Computed values

Formula; Symmetry; System; Functional; Remark; Result; experiment
Hg3AsS4Br; P6_3mc, #186; -; revPBE; it relaxed far from the starting structure; "a-axis lattice constant 7.598 angstrom; cell length c 14.400 angstrom"; a = 7.437, c = 9.347 Å (single crystal, 293 K, single-crystal X-ray diffraction)
1T-vanadium(IV) selenide; -; -; PBE+D3; -; "a-axis lattice constant 3.296 angstrom; cell length c 5.992 angstrom"; a = 3.358, c = 6.101 Å (1T polytype, 300 K, powder X-ray diffraction)
tetragonal scheelite bismuth vanadium tetraoxide; -; -; rVV10; -; "a-axis lattice constant 5.184 angstrom; cell length c 11.776 angstrom"; a = 5.147, c = 11.722 Å (tetragonal scheelite type)
Ga2SnGeS6; Fdd2, #43; -; r2SCAN; -; "a-axis lattice constant 7.233 angstrom; cell length c 11.844 angstrom"; a = 7.229, b = 45.366, c = 11.607 Å (298 K, diffraction, on the paper's own axes)
beta-dibarium titanate; -; -; PBE0; -; "a-axis lattice constant 6.161 angstrom; lattice parameter b 7.672 angstrom; cell length c 11.864 angstrom; crystallographic angle β 117.40 °"; -
CsPbI2Br; Pnma, #62; -; revPBE+D3; -; "a-axis lattice constant 8.923 angstrom; lattice parameter b 11.679 angstrom; cell length c 8.732 angstrom"; -
monazite europium orthophosphate; -; -; r2SCAN; -; "a-axis lattice constant 6.365 angstrom; lattice parameter b 6.909 angstrom; cell length c 8.056 angstrom; crystallographic angle β 126.37 °"; b = 6.862 Å (diffraction, on the paper's own axes)
cotunnite (PbCl2); Pnma; -; PBE; -; "a-axis lattice constant 7.805 angstrom; lattice parameter b 4.580 angstrom; cell length c 9.483 angstrom"; a = 7.608, b = 4.525, c = 9.03 Å (diffraction, on the paper's own axes)
orthorhombic lanthanum scandium oxide; -; -; AM05; -; "a-axis lattice constant 5.771 angstrom; lattice parameter b 8.054 angstrom; cell length c 5.642 angstrom"; a = 5.791, b = 8.095, c = 5.68 Å (diffraction, on the paper's own axes)
rock-salt TmTe; Fm-3m; 4f electrons in the valence; PBEsol; -; a-axis lattice constant 6.150 angstrom; a = 6.35 Å (NaCl structure)
tin hexaselenohypodiphosphate; P2_1/c, #14; -; PBE; -; "a-axis lattice constant 6.964 angstrom; lattice parameter b 7.872 angstrom; cell length c 12.030 angstrom; crystallographic angle β 124.28 °"; a = 6.808, b = 7.682, c = 11.667 Å (single crystal, 293 K, single-crystal X-ray diffraction, on the paper's own axes)
niobium triselenide; P2_1/m, #11; -; rVV10; -; "a-axis lattice constant 10.213 angstrom; lattice parameter b 3.545 angstrom; cell length c 15.812 angstrom; crystallographic angle β 107.67 °"; -